Computed values

Task: estimate the LDA result for the (010) facet of Pb$_2$TiSnO$_6$ (Amm2) (16.0 Å slab).
Answer: ionisation energy 5.7 eV

Q: What does PBEsol give for the (111) facet of strontiofluorite (SrF$_2$) (10.0 Å slab)?
A: The ionisation energy is 7.8 eV.
As measured, SrF2 (Fm-3m) has an ionisation energy of 10.96 eV (printed as work function, counted from valence band top).

Task: estimate the PBEsol result for the (010) facet of TaVO$_5$ (P2$_1$/m) (3.7 Å slab).
Answer: ionisation energy 6.9 eV

Task: estimate the PBE+D3(BJ) result for a two-dimensional crystal of ordered W$_{0.25}$Mo$_{0.75}$S$_{0.25}$Se$_{1.75}$ (Cm) (2-layer slab) (remark: doubtful).
Answer: ionisation energy 5.1 eV

Q: What does HSE06@PBE give for a two-dimensional crystal of BiSbSe$_2$Te (R3m) (2-layer slab) (remark: doubtful)?
A: The ionisation energy is 5.5 eV.

Q: What does r2SCAN give for a neutral S-site vacancy (V$_{\mathrm{S}}$) (next to 2 Ge and 1 Sn) in a sheet of Sn$_2$GeS$_2$Se$_4$ (27-site supercell) (remark: doubtful)?
A: The ionisation energy is 5.6 eV.

Task: estimate the r2SCAN result for the (0001) facet of β-Sn$_3$N$_4$ (8.6 Å slab).
Answer: ionisation energy 5.9 eV
In the lab, Sn3N4 (Fd-3m) shows an ionisation energy of 5.9 eV (film).

Q: What does PW91 give for the (10$\bar{1}$0) facet of GeTe (P6$_3$/mmc) (7.4 Å slab)?
A: The ionisation energy is 4.3 eV.

Task: estimate the PBE result for the (001) surface of galena (PbS) (Fm-3m) (11.8 Å film).
Answer: ionisation energy 4.4 eV
In experiments on PbS (Fm-3m), the ionisation energy is 5 eV (photoemission threshold).

Task: estimate the r2SCAN result for the (100) facet of Ge$_5$Si (Imm2) (H-capped slab of thickness 4.0 Å).
Answer: ionisation energy 5.2 eV

Q: What does rSCAN give for the (11$\bar{2}$0) facet of Al$_2$NP (R3m) (3.5 Å slab)?
A: The ionisation energy is 6.2 eV.

Task: estimate the LDA result for the (11$\bar{2}$0) facet of layered hexagonal AlN (5.0 Å slab).
Answer: ionisation energy 5.3 eV
Measurements on AlN (P63mc) find an ionisation energy of 9.5 eV (air-exposed epitaxial film, unchanged after sputter and anneal, synchrotron ARUPS).

Task: estimate the HSE06 result for the (0001) facet of hexagonal Na$_3$Bi (P6$_3$/mmc) (14.4 Å slab).
Answer: ionisation energy 3.1 eV

Q: What does HSEsol give for the (11$\bar{2}$0) facet of ordered Si$_{0.5}$Ge$_{0.5}$ (P$\bar{3}$m1) (H-capped slab of thickness 7.9 Å)?
A: The ionisation energy is 5.2 eV.

Q: What does PBE+D3 give for the (010) facet of ordered Cd$_{0.75}$Zn$_{0.25}$O (C2/m) (4.9 Å slab)?
A: The ionisation energy is 4.9 eV.

Q: What does LDA give for a two-dimensional crystal of Pb$_3$SnO$_4$ (Pm) (2-layer slab) (remark: doubtful)?
A: The ionisation energy is 5.2 eV.

Q: What does PBE+D3(BJ) give for a sheet of SbInSeTe2 (R3m) (2 layers) (remark: doubtful)?
A: The ionisation energy is 4.4 eV.

Q: What does rev-vdW-DF2 give for a two-dimensional crystal of litharge (PbO) (layer number N = 1)?
A: The ionisation energy is 4.8 eV.

Q: What does r2SCAN give for the (11$\bar{2}$0) facet of ordered Cd$_{0.5}$Zn$_{0.5}$S (R3m) (7.9 Å slab)?
A: The ionisation energy is 6.3 eV.

Q: What does HSE06@PBE give for the (100) facet of ferroelectric orthorhombic ZrO$_2$ (10.5 Å slab) (remark: doubtful: the cells may differ in a second way, such as a distortion that only some of them made, so their differences needn't come from the stated change)?
A: The ionisation energy is 8.5 eV.

Task: estimate the vdW-DF-cx result for the (110) facet of β-GaN (8.0 Å slab).
Answer: ionisation energy 5.8 eV
In the lab, GaN (P63mc) shows an ionisation energy of 7.5 eV (p-type; sum of electron affinity and band gap).

Q: What does PBE give for the (010) facet of In$_4$AlGaAs$_6$ (Cm) (6.3 Å slab)?
A: The ionisation energy is 4.8 eV.

Task: estimate the LDA result for a two-dimensional crystal of 4H-SnS$_2$ (layer number N = 1).
Answer: ionisation energy 6.9 eV
When SnS2 (P-3m1) is measured, the ionisation energy is 6.44 eV (single crystal, 300 K, slight surface contamination, possible band bending, XPS).

Q: What does LDA give for the (110) surface of zinc-blende BP (F-43m) (9.6 Å film)?
A: The ionisation energy is 5.8 eV.